Computed values

Formula & Symmetry & System & experiment & Theory & Remark & Result \\
\hline
Ba4Ga3Ge & No. 25 & V_Ga[0] (site 2 of 3), vs. pure elements, 32 atoms/cell & - & r2SCAN & - & formation energy 1.2 eV \\
CsBC2F8 & P21/m & (010) surface, 7.5 Å film & - & N12 & - & electron affinity (EA) 1.4 eV \\
InGa3As4 & No. 6 & As_In[0], periodic cell with 32 atoms & In0.25Ga0.75As (alloy, F-43m): band gap 1.18 eV (film, strained on GaAs, optical measurement) & HSE06 & - & calculated widest band gap in the vicinity of the Fermi level 0.267 eV; calculated gap between the highest occupied and lowest unoccupied levels 0.267 eV \\
PdAu4 & No. 87 & - & - & LDA & doubtful: it includes the strain energy of another functional's geometry & E_f 0.0 eV atom⁻¹ \\
V13Pd3 & No. 38 & Vac_V[0] (site 2 of 7), 32-atom host supercell, V-rich regime & - & vdW-DF3-opt1 & doubtful: it includes the strain energy of another functional's geometry & formation energy 2.3 eV \\
Lu2Si2O7 & No. 14 & V_O[0] (site 3 of 4), periodic cell with 44 atoms & undoped Lu2Si2O7 (C2/m): optical gap 7.15 eV (10 K, exciton peak in synchrotron VUV luminescence excitation) & r2SCAN & - & calculated widest band gap in the vicinity of the Fermi level 3.552 eV; calculated gap between the highest occupied and lowest unoccupied levels 3.552 eV \\
Hf2TiGeO8 & No. 10 & V_O[0] (next to 2 Hf and 1 Ti), vs. pure elements, 24 atoms/cell & - & SevenNet-l3i5 (machine-learned potential) & - & formation energy 6.2 eV \\
Sr2NiGe2 & C2/m & - & - & r2SCAN & - & minimum nearest-neighbour distance 2.418 Å \\
Ti3Ir2Pt & P4/mmm & (101) surface, 11.1 Å film & - & r2SCAN+SOC & - & density of states within about 0.2 eV of the Fermi energy 0.739 states/eV per atom \\
RbBrCl2 & No. 166 & V_Rb[0], vs. pure elements, 48 atoms/cell & - & WC & - & formation energy 5.1 eV \\
TiRh6Au2 & No. 71 & - & - & PET-OMat-S (machine-learned potential) & - & bulk modulus B 201 GPa \\
TaNbMo2 & Cmm2 & (100) surface, 9.5 Å film & - & r2SCAN & - & surface energy per unit area 3.2 J m⁻² \\
Ti2Ni & No. 227 & Ag_Ni, 1 out of 8 & - & r2SCAN & - & ΔE_sub 1.4 eV \\
Sc5CN4 & No. 87 & (110) surface plane, 10.1-Å-thick slab & - & optB88-vdW & doubtful: it includes the strain energy of another functional's geometry & surface energy per unit area 2.1 J m⁻² \\
TaPtSe5 & No. 63 & nanosheet, 1 layer thick & - & HSE06+D3(BJ) & - & calculated energy band gap 0.0 eV \\
Co2ZrSi2 & No. 139 & Cd_Zr, 1 out of 5 & - & HSE06 & doubtful: it includes the strain energy of another functional's geometry & ΔE_sub 3.8 eV \\